Simulation summary

vanadium disulfide, nanosheet, -1.5% uniaxial strain along the shortest lattice vector; GGA-PBE; ionisation energy 5.86 eV
orthorhombic cadmium tin magnesium oxide CdSnMgO3 (space group Pmm2, orthorhombic), pressurized to 12 GPa; DFT-LDA; mean atomic volume 11.8 Å3/atom
monoclinic indium selenide In6Se7 (space group P21/m, monoclinic), uniaxial strain ε = -1% along [100]; SevenNet-0 (machine-learned potential); mean atomic volume 27.1 Å3/atom; vs measured: unstrained In6Se7 (P21): volume = 25.55 Å³/atom (diffraction)
monoclinic magnesium zinc oxide Mg5ZnO6 (space group Cm, monoclinic); GGA-PBEsol; a 10.38 Å; b-axis lattice constant 3.488 Å; c-axis lattice parameter 7.363 Å; density 3.524 g/cm^3; average nearest-neighbor distance 2.009 Å; lattice angle β of the conventional cell 90.50 degrees